DFT-PBEsol run on RhPtCu2 (P4/mmm) finished: volume = 12.9 Å³/atom
DFT-PBEsol run on TiTa2NbO8 (Immm, #71), +1% uniaxial deformation along [100] finished: volume = 11.4 Å³/atom
AM05 run on CsCl-type lithium auride (Pm-3m, #221), +2% (111) biaxial strain finished: volume = 14.9 Å³/atom
MACE-MPA-0 (machine-learned potential) run on GeV7C7Sn (P3m1, #156) finished: volume = 12.4 Å³/atom
LAK run on corundum-type In2O3 (R-3c), +1.2% biaxial strain in the (0001) plane finished: volume = 13.3 Å³/atom; vs experimental value: unstrained In2O3 (R-3c): volume = 12.61 Å³/atom (diffraction)
DFT (r2SCAN) run on In5AlP4As2 (P3m1), -1% biaxial strain in the (0001) plane finished: volume = 25.3 Å³/atom
RPBE+D3 run on AlBNP (P-6m2, #187) finished: volume = 14.5 Å³/atom
DFT-PBEsol run on Fe3Co3PtNi5 (Pm, #6), -2.4% uniaxial deformation along [001] finished: volume = 10.9 Å³/atom
DFT-PBE run on CdC6 (P6/mmm, #191) (remark: doubtful) finished: volume = 18.9 Å³/atom
vdW-DF-cx run on cubic perovskite lead metagermanate, +1% uniaxial deformation along [001] finished: volume = 11.8 Å³/atom; vs experimental value: unstrained PbGeO3 (R-3): volume = 17.08 Å³/atom (293 K, diffraction)
DFT-PBEsol run on Sn8C5Ge3 (Pm, #6), at a pressure of 10 GPa finished: volume = 16.9 Å³/atom
PBE+U run on NaBaV2F11 (I4/m, #87) finished: volume = 12.4 Å³/atom